DFT results

With HSE06, we obtain for ordered Mg<sub>2</sub>Hf<sub>0.5</sub>Ti<sub>0.5</sub>O<sub>4</sub> (P222<sub>1</sub>, orthorhombic) a theoretical smallest direct gap of 5.377 eV.
Calculations on a 2D sheet of ordered GeS<sub>0.5</sub>Se<sub>0.5</sub> (strained +4% along both in-plane axes) with SevenNet-l3i5 (machine-learned potential) yield an energy relative to the unstrained cell of 14.10 meV/atom and a mean in-plane stress, positive in tension of 1.238 N/m.
Calculations on Al<sub>2</sub>LuLaO<sub>6</sub> (P4/mmm, tetragonal) with r2SCAN yield a lattice constant a of 3.722 Å, a lattice constant c of 7.441 Å, a density of 7.470 g/cm³, a mean distance to the nearest neighbour of 2.001 Å, a shortest distance from Lu to its first shell of neighbours of 2.584 Å and a longest distance from Lu to its first shell of neighbours of 2.632 Å.
Calculations on VNa<sub>3</sub>O<sub>4</sub> (I-42m, tetragonal) ((001) biaxial strain, ε = +0.8%) with PBEsol yield a volume of 14.9 Å³/atom.
With WC, we obtain for YNaF<sub>4</sub> (R-3m, rhombohedral) a theoretical smallest direct gap of 6.747 eV.
Calculations on NbBiO<sub>4</sub> (Cmmm, orthorhombic) with mBJ yield a hole mass (harmonic mean over directions) of 0.411 m_e.
Calculations on Al<sub>4</sub>N<sub>3</sub>F<sub>3</sub> (C2, monoclinic) ((001) biaxial strain, ε = +1%) with PBE yield a theoretical band gap of 2.82 eV.
Calculations on ordered In<sub>0.5</sub>Ga<sub>0.25</sub>Al<sub>0.25</sub>P (R3m, rhombohedral) (external pressure of 3 GPa) with r2SCANh yield a theoretical smallest direct gap of 1.914 eV.
Calculations on TiSi<sub>2</sub>O<sub>6</sub> (C2, monoclinic) (uniaxially strained by +1.6% along [010], zero transverse strain) with PBEsol (remark: doubtful) yield a mean electron effective mass of 5.05 m_e.
Calculations on alpha-Mg<sub>2</sub>SiO<sub>4</sub> (external pressure of 3 GPa) with PBEsol yield a volume of 10.1 Å³/atom. In the lab, Mg2SiO4 (Pnma) at ambient pressure shows a volume of 10.34 Å³/atom (diffraction).
With PBEsol, we obtain for In<sub>3</sub>Ni<sub>2</sub> (P-3m1, trigonal) (external pressure of 4 GPa) a volume of 16.8 Å³/atom. Experiment gives In3Ni2 (P-3m1) at ambient pressure a volume of 17.65 Å³/atom (diffraction).
Calculations on CuAu-I Ga<sub>0.5</sub>Al<sub>0.5</sub>As ((001) biaxial strain, ε<sub>∥</sub> = +2%, ε<sub>⊥</sub> = 0) with GW (G₀W₀@PBE) yield a theoretical band gap of 1.21 eV.
Calculations on SbS<sub>2</sub> (C2/c, monoclinic) with mBJ yield a theoretical smallest direct gap of 0.917 eV.
Calculations on MnNiF4 (Cmmm) with PET-OMat-S (machine-learned potential) yield a shear modulus (Hill average) of 35.02 GPa and a Young's modulus (Hill average) of 93.45 GPa.
With PET-OMat-S (machine-learned potential), we obtain for NiCoGeSi (P2<sub>1</sub>, monoclinic) a bulk modulus of 170 GPa.
Calculations on IrP<sub>3</sub> (Im-3, cubic) (in the IrAs<sub>3</sub> lattice) with r2SCAN yield a shear modulus (Hill average) of 93.55 GPa, a Young's modulus (Hill average) of 196.4 GPa, an elastic constant C11 of 199.3 GPa, an elastic constant C12 of 9.35 GPa and an elastic constant C44 of 92.61 GPa.
Calculations on BeCd<sub>2</sub>S<sub>2</sub>Se (P3m1, trigonal) with PET-OMat-S (machine-learned potential) yield a formation energy of -0.59 eV/atom.
With PBE+D3(BJ), we obtain for AsSbSTe<sub>2</sub> (R3m, rhombohedral) (remark: doubtful) a theoretical band gap of 0.38 eV.
With r2SCAN, we obtain for L11 NiCu (R-3m) (remark: doubtful) a density of states within about 0.2 eV of the Fermi level of 0.787 states/eV per atom.
With HSE06@PBE, we obtain for FeSi-type RuSi (P2<sub>1</sub>3, cubic) a theoretical band gap of 0.47 eV. In the lab, it shows a band gap of 0.26 eV (electrical transport).
Calculations on α-Hg2MoO4 (C2/c) (+2.4% uniaxial strain along [001]) with r2SCAN+rVV10 yield a hole mass (harmonic mean over directions) of 0.570 m_e, an energy relative to the unstrained cell of 1.743 meV/atom and a uniaxial stress, positive in tension of 1.552 GPa.
With LDA, we obtain for Cs2Al2SO3 (R-3m) (+0.75% biaxial strain in the (0001) plane) a hole mass (harmonic mean over directions) of 1.808 m_e.
With PBEsol, we obtain for LiLa (Pm-3m, cubic) a volume of 27.7 Å³/atom.
Calculations on wurtzite GaSb with HSE06 yield a theoretical smallest direct gap of 0.251 eV. In the lab, GaSb (P63mc) shows a band gap of 0.84 eV (nanostructure, monochromated valence EELS onset).
With HSEsol, we obtain for a 2D sheet of Sc<sub>2</sub>Se<sub>2</sub>Te (strained +3.6% along both in-plane axes) an electron affinity of 4.38 eV.
Calculations on ordered Cd<sub>0.5</sub>Zn<sub>0.5</sub>Se (P-4m2, tetragonal) with GW (G₀W₀@PBE) yield a theoretical band gap of 1.39 eV. Experiment gives Cd0.5Zn0.5Se (alloy, F-43m) a band gap of 2.1 eV (experimental value quoted from Adachi's 2009 compilation).
Calculations on Sb<sub>2</sub>Ga<sub>3</sub>P<sub>5</sub> (R3m, rhombohedral) with MACE-MPA-0 (machine-learned potential) yield a volume of 25.3 Å³/atom.
Calculations on ordered Mg<sub>0.5</sub>Zn<sub>0.5</sub>O (P4/mmm, tetragonal) with HSE06@PBE yield a theoretical band gap of 3.48 eV. Measurements on Mg0.5Zn0.5O (alloy) find a band gap of 4.5 eV (film, metastable solid solution).
Calculations on TiHf<sub>2</sub>O<sub>6</sub> (I4/mmm, tetragonal) with SevenNet-0 (machine-learned potential) yield a formation energy of -3.28 eV/atom.
Calculations on Hf<sub>3</sub>Si<sub>3</sub>N<sub>8</sub> (R3, rhombohedral) with PET-OMat-S (machine-learned potential) (remark: without LO-TO splitting) yield a highest zone-center phonon frequency of 900 cm-1.
Calculations on MgZn2O3 (P3m1) with LDA yield a formation energy of -2.25 eV/atom.
Calculations on SbAlN<sub>2</sub> (Pmc2<sub>1</sub>, orthorhombic) with PBEsol (remark: without LO-TO splitting) yield a highest zone-center phonon frequency of 770 cm-1.